According to DD-r2SCANH with spin-orbit coupling, Sr2Cu2ThS5 [C2/m] has a DD-r2SCANH minimum direct gap minus fundamental gap of 0.13 eV. At the r²SCAN level, Bi4Si3O12 [I-43d] shows a m_e* of 1.98 m0. According to r²SCAN, cubic W4Na3O12 [Im-3] has a calculated density of 7.33 g/cc, a formation energy with respect to competing phases of -2 meV/atom, a cohesive energy per atom of 5.97 eV atom⁻¹ and a N(E_F) of 0.17 per eV per atom. Measurements on GaSe (P-6m2) find a band gap of 2.1 eV (layered bulk, photoluminescence). According to HSE, 2H ε-gallium selenide has a calculated bandgap of 1.64 eV. At the r²SCAN level, orthorhombic Ni16V3Ta3Si7 [Fmm2] shows a largest local moment of 1.69 Bohr magnetons, a saturation magnetization of 0.05 T, a magnitude of the spin polarization at the Fermi level of 3 % and a min(E_non-FM) − E_FM of -36 meV per magnetic atom. According to HSE, trigonal Ta2KRbTe2O12 [P312] has a calculated bandgap of 4.13 eV. According to GGA-PBEsol, tetragonal Cu4NaO5 [I4/m] has a mean atomic volume of 9.5 Å3/atom. According to GGA-PBEsol, Heusler AlPt2Sc has a mean atomic volume of 15.8 Å3/atom. At the r²SCAN level, orthorhombic Y2LaSiO5N [Cmc21] shows a bulk modulus B_0 of 138 GPa. At the r²SCAN level, triclinic NaBC7 [P1] shows a mean atomic volume of 11.2 Å3/atom. At the r2SCAN+D4 level, hexagonal Al2Sc2Te5 [P63/mmc] shows a calculated density of 4.85 g/cc, a formation energy with respect to competing phases of 108 meV/atom and a N(E_F) of 0.31 per eV per atom. According to r2SCAN+rVV10, the (001) surface of orthorhombic rubidium perrhenate [Pbcn] has a surface formation energy of 0.23 J m-2.